Computed values

| Crystal | Space group | Functional | Remark | Result | measured |
|---|---|---|---|---|---|
| Nb2Ti2CN3 | Pm | SevenNet-l3i5 (machine-learned potential) | - | bulk modulus 270 GPa | - |
| LaGa3 | Pmmn | r2SCAN | - | N(E) within ~0.2 eV of E_F 0.248 states/eV per atom | - |
| LiHgI3 | C2/m | r2SCAN | doubtful: it includes the strain energy of another functional's geometry | E_f -0.9 eV/atom | - |
| CdSnSe2 | P4/mmm | BEEF-vdW | - | softest optical mode frequency at q = 0 (negative if unstable) 19.53 cm⁻¹ | - |
| AgHg2BSe2S2 | Pmn2_1 | BEEF-vdW | - | AgHg2BS4–AgHg2BSe4 mixing energy (Pmn21 endmembers as reference) -6.855 meV/atom | - |
| scandium vanadate (ScVO4) | P2/c | HSE06 | - | ρ 4.327 g/cm^3; average distance from each atom to its closest neighbor 1.813 Å; lattice parameter a 4.745 Å; b-axis length 5.272 Å; c lattice constant 4.942 Å; cell angle beta (conventional cell) 96.89 ° | ScVO4 (I41/amd): density 3600 kg/m³ |
| V6PtNi | Pm-3 | r2SCAN | doubtful | electron-phonon mass enhancement parameter λ 0.918; mean free path l_e of conduction electrons at 300 K 1.135 nm | - |
| Ni9Ga2Ge | P-3m1 | HISS | doubtful | cell volume per atom 11 Å^3/atom | - |
| rock-salt AlAs | Fm-3m | HSE03 | - | cell volume per atom 18 Å^3/atom | AlAs (F-43m): volume 22.67 Å³/atom (diffraction) |
| Fe7Co | R-3m | HSE06 | - | cell volume per atom 12 Å^3/atom | - |
| HgCd2STe2 | Cm | PBEsol | - | E_f -0.3 eV/atom | - |
| NaBaAgSnS4 | I-4 | rev-vdW-DF2 | - | E_f -1.1 eV/atom | - |